Compound; Space group; Case; Functional; Remark; Result; experimental value
Mg3Sc4Hf; P4/mmm; neutral Sc-on-Mg antisite defect (site 1 of 2), 32-atom cell, from the pure elements; PET-OMAD-S (machine-learned potential); -; defect formation enthalpy ΔH_f 0.25 eV; -
La4RuCu3; Pmm2; Au substituting for Cu (next to 7 La and 2 Ru), 1 in 12; HSE06; -; substitution energy -1.27 eV; -
Cd3HgBeSTe4; Pm; -; r²SCAN; -; electron band mass 0.10 mₑ; -
CsPbTlCl6; P312; (11-20) surface, 14.4 Å film; HSE06; -; electron affinity (EA) 4.42 eV; -
tricopper silicide (Cu3Si); Pm-3m; (111) face, 8.3 Å film; LDA; doubtful: it includes the strain energy of another functional's geometry; surface formation energy 1.46 J/m^2; -
Cs6AlSb3; P21/m; (010) face, 6.4 Å film; r²SCAN; -; electron affinity (EA) 1.24 eV; -
protactinium dioxide (PaO2); Fm-3m; -; SevenNet-l3i5 (machine-learned potential); -; cell volume per atom 13.6 Å³ per atom; volume 14.00 Å³/atom (diffraction)
Mg2RhGa; P63/mmc; Al dopant on a Ga site, 1 in 8; r2SCAN+SOC; -; electronic density of states near the Fermi level (within about 0.4 eV) 0.497 states/eV per atom; -